DFT results

compound & symmetry & system & method & remark & result & measured \\
\hline
post-perovskite magnesium metagermanate & - & - & GGA-PBEsol & - & computed bandgap 2.77 eV & MgGeO3 (Pbca): optical gap = 5.68 eV (polycrystal, 295 K, diffuse reflectance) \\
ordered Sn$_{0.4}$Si$_{0.6}$ & I-4m2, No. 119 & neutral Sn-on-Si antisite defect (site 1 of 3), 30-site supercell, μ_Si at the Si-rich limit & r²SCAN+SOC & doubtful: it includes the strain energy of another functional's geometry & defect formation energy -0.39 eV & - \\
MnTe$_{2}$S$_{6}$ & C2/m, No. 12 & neutral Mn-on-Te antisite defect, 27 atoms per supercell & B3LYP & doubtful & computed maximum bandgap in the neighbourhood of the Fermi energy 0.740 eV; computed energy of the lowest unoccupied state relative to the highest occupied state 0.740 eV & - \\
ZrGeO$_{4}$ (zirconium germanate) & P2$_{1}$/c, No. 14 & - & HSE & - & computed bandgap 4.32 eV & - \\
YHfTiRh$_{3}$ & I4/mmm, No. 139 & - & SevenNet-0 (machine-learned potential) & - & ΔE$_{f}$ -0.87 eV atom⁻¹ & - \\
Zr2Ir & I4/mcm & - & GGA-PBEsol & - & mean atomic volume 19.6 A^3/atom & - \\
Bi$_{3}$InS$_{6}$ & P2$_{1}$/m, No. 11 & - & GGA-PBEsol & - & smallest interatomic separation 2.495 Å & - \\
Ba$_{2}$AuP(1 1 0) surface & Fm-3m, No. 225 & 16.5 Å slab & r²SCAN+D3(BJ)-ATM+SOC & - & surface energy 0.66 J/m2 & - \\
IrGe2 & Fm-3m & (110) surface, 8.4 Å film & r²SCAN & - & ⟨d$_{NN}$⟩ 2.511 Å; film thickness t from the outermost nuclear positions 6.188 Å; smallest interatomic separation 2.492 Å & - \\
epsilon-FeSi-type nickel monosilicide & - & - & LAK & - & near-Fermi-level density of states (DOS, window half-width ≈ 0.4 eV) 0.337 states/eV per atom & - \\
AgIn5 & - & (010) film, about 13 Å thick, with Cd for the outermost In & r²SCAN & - & WF 4.10 eV & - \\
Ga$_{6}$PAs$_{3}$Sb$_{2}$ & C222, No. 21 & neutral Sb vacancy, 24-atom supercell, elemental reference states & HSE & doubtful: it includes the strain energy of another functional's geometry & defect formation energy 3.13 eV & - \\
ordered SrMg$_{0.5}$Zn$_{0.5}$(1 1 0) surface & P4/mmm, No. 123 & 13.7 Å slab & rMS-RPBEl & - & near-Fermi-level density of states (DOS, window half-width ≈ 0.2 eV) 0.851 states/eV per atom & - \\
SrCo$_{2}$Al$_{9}$ & P6/mmm, No. 191 & Fe at the Co position, 1/4 substitution & BEEF-vdW & - & near-Fermi-level density of states (DOS, window half-width ≈ 0.4 eV) 0.271 states/eV per atom & - \\
Sc$_{3}$RuPt$_{2}$(10-10) surface & P-3m1, No. 164 & 11.8 Å slab & GAM & - & computed bandgap 0.00 eV & - \\
chalcopyrite zinc tin arsenide & - & Cd at the Zn position, 1/8 substitution & GGA-PBEsol & - & energy of substitution 0.33 eV & - \\
GaTeSiAs & P3m1, No. 156 & - & rev-vdW-DF2 & - & frequency of the lowest Γ-point optical mode (negative values denote imaginary frequencies) 59.85 cm^-1 & - \\
Ta$_{2}$NbMo$_{3}$ & P4/mmm, No. 123 & - & GGA-PBEsol & - & near-Fermi-level density of states (DOS, window half-width ≈ 0.4 eV) 0.720 states/eV per atom & - \\
Ti$_{3}$Sb(1 0 1) surface & I4/mcm, No. 140 & 9.3 Å slab & DFT-LDA & - & near-Fermi-level density of states (DOS, window half-width ≈ 0.2 eV) 1.171 states/eV per atom & - \\
ordered TiRhAs$_{0.5}$P$_{0.5}$ & P-4m2, No. 115 & - & TPSS & - & computed bandgap 0.88 eV & - \\
211 MAX phase Nb$_{2}$AlC & - & Re at the Al position, 1/8 substitution & HSE12s & - & near-Fermi-level density of states (DOS, window half-width ≈ 0.4 eV) 0.356 states/eV per atom & - \\
BaMgBiH(1 0 1) surface & P4/nmm, No. 129 & 8.4 Å slab & HSEsol & - & E$_{vac}$ − E$_{CBM}$ 3.11 eV & - \\
CaPdIn$_{5}$ & P4/mmm, No. 123 & neutral In vacancy (12-fold site), 28 atoms per supercell & rMS-RPBEl & - & near-Fermi-level density of states (DOS, window half-width ≈ 0.4 eV) 0.376 states/eV per atom & - \\
TiMo2Ga2 & P4/mbm & - & r²SCAN+SOC & - & near-Fermi-level density of states (DOS, window half-width ≈ 0.2 eV) 0.345 states/eV per atom & - \\
Sr$_{2}$CoOsO$_{6}$(1 0 0) surface & I4/m, No. 87 & 11.0 Å slab & HSE & doubtful & net magnetization 0.00 μB per atom & - \\
RaFAt & P4/nmm, No. 129 & - & HISS & - & computed bandgap 4.38 eV & - \\
LuInSe$_{2}$ & Cm, No. 8 & - & r²SCAN & - & mean atomic volume 27.7 A^3/atom & - \\
Pd$_{6}$Cu$_{5}$Ge & - & thin (010)-oriented layer, thickness ≈ 13 Å, indices referred to the ordered cell & HSE & - & WF 4.63 eV & - \\
CaNi8 & I4/mmm & - & PBEsol+DMFT & - & largest long-lived d-shell local moment in the paramagnetic state 0.302 μ_B; largest instantaneous d-electron local moment 1.014 μ_B & - \\
Sb$_{2}$Se & P-3m1, No. 164 & neutral B at an interstitial site, 36-site supercell, μ_Sb at the Sb-rich limit & rVV10 & - & defect formation energy 2.39 eV & - \\
HfPt$_{3}$S$_{8}$ & C2/m, No. 12 & - & rVV10 & - & ΔE$_{f}$ -0.71 eV atom⁻¹ & - \\
Sb$_{2}$SeTe$_{2}$ & P-1, No. 2 & atomically thin sheet, 1-layer slab & rVV10 & - & ΔE$_{f}$ -0.08 eV atom⁻¹ & - \\